{"compound": "In₄AlAs₅", "space_group": "Cm, no. 8", "system": "+0.75% isotropic strain within the (100) plane", "method": "r2SCAN meta-GGA", "V/N [Å^3/atom]": 27.5}
{"compound": "K₃TaSeTe₃", "space_group": "R3m, no. 160", "system": "-0.5% strain applied along the [0001] axis", "method": "DFT (PBEsol)", "V/N [Å^3/atom]": 36.3}
{"compound": "Ta₈Re", "space_group": "I4/mmm, no. 139", "method": "r2SCAN meta-GGA", "V/N [Å^3/atom]": 17.6}
{"compound": "AgCu₃Zn₄", "space_group": "P4/mmm, no. 123", "system": "-0.75% strain applied along the [001] axis", "method": "r2SCAN meta-GGA", "V/N [Å^3/atom]": 13.2}
{"compound": "Rb₂TaSBr₅", "space_group": "I4mm, no. 107", "method": "r2SCAN meta-GGA", "V/N [Å^3/atom]": 32.7}
{"compound": "SnCd₃STe₃", "space_group": "P3m1, no. 156", "method": "r2SCAN meta-GGA", "V/N [Å^3/atom]": 34.0}
{"compound": "Ca₂BiI", "space_group": "R3̄m, no. 166", "system": "P2/m ordering, 50% unlike pairs", "method": "MACE-MPA-0 (machine-learned potential)", "V/N [Å^3/atom]": 37.3}
{"compound": "W₃VMn₈", "space_group": "P3m1, no. 156", "method": "DFT (PBEsol)", "V/N [Å^3/atom]": 11.9}
{"compound": "Al₃BNP₃", "space_group": "Cm, no. 8", "method": "r2SCAN meta-GGA", "V/N [Å^3/atom]": 15.6}
{"compound": "MoTiCSi", "space_group": "R3m, no. 160", "system": "external pressure of 3 GPa", "method": "DFT (PBEsol)", "V/N [Å^3/atom]": 12.6}
{"compound": "Ti₃Pt₃Si₂Ge", "space_group": "P6̄, no. 174", "method": "MACE-MPA-0 (machine-learned potential)", "V/N [Å^3/atom]": 15.2}
{"compound": "Ta8Nb2Pd", "space_group": "C2/m", "method": "r2SCAN meta-GGA", "V/N [Å^3/atom]": 17.7}
{"compound": "Au2CuIn4", "space_group": "R-3m", "method": "HSE06 hybrid DFT", "V/N [Å^3/atom]": 22.2}
{"compound": "Ta₃Nb₃Pt₂", "space_group": "Pmm2, no. 25", "method": "r2SCAN+SOC", "V/N [Å^3/atom]": 17.2}
{"compound": "In₃Al₃P₅Sb", "space_group": "P3m1, no. 156", "system": "-1.5% isotropic strain within the (101̄0) plane", "method": "MACE-MPA-0 (machine-learned potential)", "V/N [Å^3/atom]": 24.3}
{"compound": "Ga₄AlBP₄Sb₂", "space_group": "Cm, no. 8", "method": "SevenNet-l3i5 (machine-learned potential)", "V/N [Å^3/atom]": 21.4}
{"compound": "Pd3Ni3Ag2AuSn6", "space_group": "R3", "system": "+1% biaxial strain in the (10-10) plane", "method": "PET-OMAD-S (machine-learned potential)", "V/N [Å^3/atom]": 17.9}
{"compound": "LuTaN₂", "space_group": "P6₃/mmc, no. 194", "method": "r2SCAN meta-GGA", "V/N [Å^3/atom]": 11.6}
{"compound": "CsCl-type ZnZr", "method": "PET-OMat-S (machine-learned potential)", "V/N [Å^3/atom]": 18.6, "experimental value": "volume 18.56 Å³/atom (diffraction)"}
{"compound": "Bi (bismuth)", "space_group": "Pnma, no. 62", "method": "DFT (PBEsol)", "V/N [Å^3/atom]": 33.2, "experimental value": "Bi (R-3m): volume 35.38 Å³/atom (diffraction)"}
{"compound": "MgCuAlTe3", "space_group": "Cm", "method": "r2SCAN meta-GGA", "V/N [Å^3/atom]": 29.5}
{"compound": "GeCO₄", "space_group": "I4̄, no. 82", "method": "DFT (PBEsol)", "V/N [Å^3/atom]": 11.0}
{"compound": "Ni2Ag2In5Bi", "space_group": "P3m1", "method": "SevenNet-0 (machine-learned potential)", "V/N [Å^3/atom]": 21.8}
{"compound": "Ba₂SO", "space_group": "C2/m, no. 12", "system": "P2/m ordering, 25% unlike pairs", "method": "r2SCAN meta-GGA", "V/N [Å^3/atom]": 25.9}
{"compound": "Kr (krypton)", "space_group": "Fm3̄m, no. 225", "method": "PET-MAD-S 1.6+D3(BJ) (machine-learned potential)", "V/N [Å^3/atom]": 47.1}
{"compound": "Li₆UO₆ (hexalithium uranate)", "space_group": "R3̄m, no. 166", "system": "+2% strain applied along the [11̄00] axis", "method": "DFT (PBEsol)", "V/N [Å^3/atom]": 11.5, "experimental value": "unstrained Li6UO6 (R-3m): volume 11.35 Å³/atom (diffraction)"}
{"compound": "Ta₂GaGe", "space_group": "P6₃/mmc, no. 194", "method": "DFT (PBEsol)", "V/N [Å^3/atom]": 17.6}
{"compound": "CuRhSnSe₄", "space_group": "Imma, no. 74", "method": "DFT (PBEsol)", "V/N [Å^3/atom]": 21.3}
{"compound": "In₄B₃As₇", "space_group": "R3m, no. 160", "method": "r2SCAN meta-GGA", "V/N [Å^3/atom]": 22.0}
{"compound": "KCdBiBr₆", "space_group": "P312, no. 149", "method": "HSE06 hybrid DFT", "V/N [Å^3/atom]": 37.6}
{"compound": "VRh", "space_group": "Pmma", "method": "DFT (PBEsol)", "V/N [Å^3/atom]": 13.2, "experimental value": "VRh (P4/mmm): volume 13.58 Å³/atom (diffraction)"}
{"compound": "Li₂Ge₂S₃", "space_group": "C2/m, no. 12", "method": "DFT (PBEsol)", "V/N [Å^3/atom]": 20.1}